First-principles data

Q: What does GGA-PBEsol give for Li$_2$ZrMoO$_6$ (space group R3)?
A: The volume per atom is 11.1 Å³/atom.

Q: What does GGA-PBEsol give for α-Mg$_3$Bi$_2$?
A: The bulk modulus B$_0$ is 39 GPa.
In experiments on it, the bulk modulus is 38.4 GPa (resonant ultrasound spectroscopy).

Q: What does PET-OMAD-S+D3(BJ) (machine-learned potential) give for MgCd4O5 (space group Cm) (at 2.5 GPa)?
A: The volume per atom is 14.6 Å³/atom.

Task: estimate the PET-OMat-S (machine-learned potential) result for ordered Cd$_{0.5}$Zn$_{0.5}$O (space group Cm) (input geometry with Cm symmetry, configuration 2).
Answer: E − E(Cm, form 1) -5.08 meV per atom

Q: What does PBE+D3 give for MgLu2S4 (space group I-42d) (remark: doubtful: it includes the strain energy of another functional's geometry)?
A: The E$_f$ is -1.95 eV per atom.

Task: estimate the WC result for Cd3ZnSe4 (space group R-3m).
Answer: theoretical bandgap 0.00 eV

Q: What does GGA-PBE give for CsPbIBr$_2$ (space group P4/mmm) (remark: doubtful: it includes the strain energy of another functional's geometry)?
A: The E$_f$ is -1.27 eV per atom.

Task: estimate the GGA-PBEsol result for IrPtCo2Cu2 (space group P3m1) (+1.5% uniaxial strain along [0001]).
Answer: electronic density of states near the Fermi level (within about 0.4 eV) 1.016 states/eV per atom, spin polarization near the Fermi level -45.76 %, maximum local spin moment 1.752 μB, total energy per atom referenced to zero strain 2.737 meV per atom and uniaxial stress (tension positive) 4.773 GPa